Calculated properties

[DFT (LDA)] CrN (No. 139), +1% biaxial strain in the (001) plane, other dimensions held: net moment = 0.00 μB per atom
[PET-MAD-S 1.6 (machine-learned potential)] ordered In₀.₂₅Ga₀.₅Al₀.₂₅As (No. 6), +1.6% uniaxial strain along [010]: volume = 24.3 Å³ per atom
[DFT-PBEsol] CoAg2Cu2 (R3m): energy of formation = 0.23 eV per atom
[SCAN] LaZn2 (P6/mmm): density of states within about 0.2 eV of the Fermi level = 0.775 states/eV per atom, mean Fermi velocity = 4.251 10⁵ m/s
[r2SCAN0] VCoSi (No. 216), -2% biaxial strain in the (001) plane (remark: doubtful: the run may have ended in a false, metastable or unconverged electronic or spin state): calculated smallest direct gap = 2.598 eV
[PBE+D3(BJ)] In3P2As (P3m1): bulk modulus = 61 GPa
[PET-OMAD-S (machine-learned potential)] Ti₂VTa₂C₅ (No. 166), +1.5% biaxial strain in the (0001) plane: volume = 10.3 Å³ per atom
[vdW-DF2] cubic BaBiO3 (Fm-3m) (remark: doubtful): density of states within about 0.2 eV of the Fermi level = 0.191 states/eV per atom, energy relative to the C2/m structure = 47.59 meV/atom
[MACE-MPA-0+D3(BJ) (machine-learned potential)] cristobalite-type BPO4 (I-4): volume = 10.6 Å³ per atom [lab value: volume 10.38 Å³/atom (diffraction)]
[HSE06@PBE] GeSiO4 (P63): calculated band gap = 6.37 eV
[DFT-PBE] alpha-WO₃ (No. 129): transverse speed of sound in a polycrystal = 3.679 km/s, elastic Debye temperature = 500.9 K [lab value: WO3 (phase not stated): Debye temperature 380 K (1 to 55 K, calorimetric, heat capacity)]
[DFT-r2SCAN] Cd₂SO (No. 123), +0.5% biaxial strain in the (110) plane: lattice constant a = 3.651 Å, lattice constant c = 5.059 Å, density = 6.720 g/cm³, mean distance to the nearest neighbour = 2.530 Å, shortest distance from O to its first shell of neighbours = 2.530 Å, longest distance from O to its first shell of neighbours = 2.594 Å
[PET-OMAD-S (machine-learned potential)] ordered Nb₀.₈Ta₀.₂N (No. 187), +2% uniaxial strain along [0001]: energy relative to the unstrained cell = 8.379 meV/atom, uniaxial stress, positive in tension = 12.32 GPa
[MACE-MPA-0 (machine-learned potential)] AgAuSc₂O₄ (No. 187): shear modulus (Hill average) = 35.76 GPa, Young's modulus (Hill average) = 97.46 GPa, elastic constant C11 = 180.4 GPa, elastic constant C12 = 64.25 GPa, elastic constant C13 = 80.35 GPa, elastic constant C33 = 282.9 GPa
[DFT-PBE] LaSc₄Al₂N₇ (No. 107): volume = 12.0 Å³ per atom
[DFT-PBEsol] ordered Sn₀.₂₅Ge₀.₂₅Si₀.₅O₂ (No. 10), +0.75% biaxial strain in the (001) plane: mean electron mass = 0.29 electron masses
[DFT-PBEsol] Hf₈O₁₃ (No. 148), +1.6% biaxial strain in the (10-10) plane, other dimensions held: mean electron mass = 0.47 electron masses
[CHGNet 0.3.0+D3(BJ) (machine-learned potential)] HfSnO4 (Cmmm), +2.4% biaxial strain in the (001) plane: lowest optical phonon at the zone centre (negative if imaginary) = 102.1 cm⁻¹
[DFT-PBE] Ga3AlPAs3 (Cm): energy of formation = -0.40 eV per atom
[DFT-PBEsol] Ag3Cu3Al2 (R-3m), -3.6% biaxial strain in the (0001) plane (remark: doubtful: the k-mesh, or the interpolation on it, may be too coarse): density of states within about 0.2 eV of the Fermi level = 0.265 states/eV per atom
[DFT (LDA)] HfSi₃O₈ (No. 156), on the lattice of GeSi3O8: calculated smallest direct gap = 4.490 eV
[GW (G₀W₀@PBE)] GaAlAsSb (P3m1), -0.8% uniaxial strain along [0001]: calculated band gap = 0.77 eV
[DFT (LDA)] ordered Ta₀.₅Nb₀.₅C (No. 187), +1.6% biaxial strain in the (0001) plane: lattice constant a = 3.720 Å, lattice constant c = 4.345 Å, density = 9.499 g/cm³, mean distance to the nearest neighbour = 2.148 Å, shortest distance from C to its first shell of neighbours = 2.148 Å, longest distance from C to its first shell of neighbours = 2.172 Å
[DFT (LDA)] ordered Sn₀.₅Si₁.₅GeC (No. 38): density of states within about 0.2 eV of the Fermi level = 0.221 states/eV per atom
[DFT-PBEsol] Rh₃Te₈ (No. 148): volume = 23.8 Å³ per atom
[DFT-PBE] Tm3Mn3C (P21/c): lattice constant a = 6.799 Å, lattice constant b = 11.41 Å, lattice constant c = 7.594 Å, β of the conventional cell = 114.4 °
[DFT-PBEsol] frankdicksonite (BaF₂): mean distance to the nearest neighbour = 2.670 Å, lattice constant a = 6.166 Å, mean distance from the Ba site to its 8 nearest neighbours = 2.670 Å [lab value: a = 6.2 Å (cubic, 300 K)]
[DFT-PBEsol] rock-salt GeS (Fm-3m): volume = 19.0 Å³ per atom [lab value: GeS (Pnma): volume 20.48 Å³/atom (diffraction)]
[SevenNet-l3i5 (machine-learned potential)] PbAgOF (P4/nmm): lowest optical phonon at the zone centre (negative if imaginary) = -132.6 cm⁻¹
[DFT-PBEsol] LaTaO₄ (No. 36): calculated smallest direct gap = 3.494 eV
[rigid-ion Morse (force field)] Li₂CoTiO₄ (No. 1), P1 order (remark: not the ground state): shear modulus (Hill average) = 55.53 GPa, Young's modulus (Hill average) = 145.8 GPa, highest zone-centre vibration of the computed cell = 770.8 cm⁻¹, energy relative to the C2/m order = -10.03 meV/atom
[GFN1-xTB (tight binding)] ordered In₀.₂₅Ga₀.₅Al₀.₂₅P (No. 6), -2% uniaxial strain along [001]: energy relative to the unstrained cell = 2.767 meV/atom, uniaxial stress, positive in tension = -1.954 GPa